Computed values

When Al3Cu4 in C2/m (-2% biaxial strain in the (001) plane) is calculated with EAM (force field), the atomic volume is 12.6 A^3/atom.
We ran DFT (PBEsol) on ZnMnS2 in Cm (-1% biaxial strain in the (010) plane) and found that its calculated band gap is 0.99 eV.
We ran DFT (PBEsol) on ZrTi7Si8 in Pmmm (+2% uniaxial strain along [100], other dimensions held) and found that its nearest-neighbor distance averaged over all atoms is 2.615 Å, its d_min(Si–first shell) is 2.580 Å and its maximum distance from Si to its first-shell neighbors is 2.879 Å.
We ran r2SCAN meta-GGA on CuMnO2 in P-1 (at 1.5 GPa) and found that its a-axis lattice constant is 2.869 Å, its b is 3.104 Å, its c-axis lattice parameter is 5.877 Å, its volumetric mass density is 5.516 g/cm3, its nearest-neighbor distance averaged over all atoms is 1.851 Å and its d_min(O–first shell) is 1.829 Å. As measured, CuMnO2 (crednerite, C2/m) at ambient pressure has a density of 5.3 g/cm³. As measured, CuMnO2 (triclinic distorted delafossite, C-1 setting, P-1) has a = 5.575, b = 2.88, c = 5.893 Å (2 K, neutron powder diffraction, on the paper's own axes).
When Mg2Cd2Se3Te in P3m1 is calculated with DFT (PBEsol) (remark: without LO-TO splitting), the highest-frequency Γ mode without LO–TO splitting is 308 1/cm.
We ran DFT (PBEsol) on MoAl3 in I4/mmm (+1.6% uniaxial strain along [110]) and found that its atomic volume is 15.0 A^3/atom. Experiment gives unstrained MoAl3 (Cm) a volume of 15.11 Å³/atom (diffraction).
When orthorhombic Ba2SiO4 in Pnma (at 4 GPa) is calculated with PET-MAD-S 1.6 (machine-learned potential), the atomic volume is 15.3 A^3/atom. In experiments on Ba2SiO4 (Pnma) at ambient pressure, the volume is 15.84 Å³/atom (diffraction).
When BiVC2 in P63mc is calculated with HSE06 hybrid DFT, the calculated minimum direct energy gap is 0.730 eV.
When La2ScAlO6 in P4/mmm is calculated with DFT (PBE), the directionally averaged hole effective mass (harmonic mean) is 0.762 m₀.
When Cu4LiPAs2 in P4/mmm (at 12 GPa) is calculated with DFT (PBEsol), the ΔV/V_0 is -17.77 %.
We ran DFT (PBE) on CrTiZrN3 in Imm2 (-1% biaxial strain in the (001) plane) and found that its atomic volume is 10.2 A^3/atom.
When Mg3Ag2CuY3 in Amm2 is calculated with DFT (PBEsol), the enthalpy of formation is -0.08 eV/atom.
When BeSiAs2 in R3m is calculated with DFT (PBEsol), the volumetric mass density is 4.145 g/cm3, the nearest-neighbor distance averaged over all atoms is 2.260 Å, the a-axis lattice constant is 3.762 Å, the c-axis lattice parameter is 18.33 Å and the Si-site bond length averaged over the 4 nearest neighbours is 2.384 Å.
We ran DFT (PBEsol) on B2 AlRu (remark: without LO-TO splitting) and found that its highest-frequency Γ mode without LO–TO splitting is 321 1/cm.
When SnHfS2Se2 in P2/m (-0.5% biaxial strain in the (100) plane) is calculated with PBE+D3(BJ), the DOS at E_F is 0.147 states/eV per atom, the strain energy is 0.463 meV atom⁻¹ and the mean biaxial stress (tension positive) is -0.625 GPa.
When NbRuTiN3 in P3m1 is calculated with r2SCAN meta-GGA, the enthalpy of formation is -0.89 eV/atom.
When 3C-Ag is calculated with optB86b-vdW, the B_0 is 108 GPa. In the lab, it shows a bulk modulus of 102 GPa (fcc, 298 K, from elastic constants).
We ran AM05 on Zr2SrBaO6 in Amm2 (-1.2% uniaxial strain along [001]) and found that its electron effective mass m* is 0.56 m₀.
When AuLiSb in P4_222 is calculated with r2SCAN meta-GGA, the volumetric mass density is 8.018 g/cm3, the nearest-neighbor distance averaged over all atoms is 2.786 Å, the a-axis lattice constant is 6.379 Å and the c-axis lattice parameter is 6.630 Å.
We ran DFT (PBEsol) on AlGa2InSe6 in Cm and found that its enthalpy of formation is -0.50 eV/atom.
We ran PET-OMat-S (machine-learned potential) on ZrCu2MgO4 in P-6m2 and found that its atomic volume is 12.5 A^3/atom.
When CuGa5Se8 in F-43m is calculated with DFT-LDA, the DOS within ~0.4 eV of E_F is 0.223 states/eV per atom.
When CaCo2C2O7 in R32 is calculated with PBE+U, the a-axis lattice constant is 4.942 Å and the c-axis lattice parameter is 25.34 Å.
When Al2GaAs3 in P3m1 (+1.2% biaxial strain in the (0001) plane) is calculated with GW (G0W0 from PBE), the calculated band gap is 1.56 eV.